Measurements on Mn2SeTe (alloy, P63mc) find a band gap of 2.7 eV (film, UV-visible optical transmission). We ran HSE06 on Mn2SeTe [P2/m] and found that its calculated band-gap energy is 1.2 eV.
When zinc aluminate spinel (ε_biax = +3% in the (001) plane, all other strains zero) is calculated with rigid-ion Morse (force field), the E_strain is 23.36 meV atom⁻¹ and the direction-averaged in-plane stress σip (positive for tension) is 12.43 GPa.
We ran MACE-MPA-0 (machine-learned potential) on monoclinic titanium ruthenium oxide (TiRu3O8) [C2/m] and found that its frequency of the lowest Γ-point optical mode (negative values denote imaginary frequencies) is -71.61 cm⁻¹.
Experiment gives MnSe (NaCl type, Fm-3m) a band gap of 2.5 eV. When hexagonal manganese monoselenide (MnSe) [P63/mmc] is calculated with HSEsol, the calculated band-gap energy is 1.5 eV.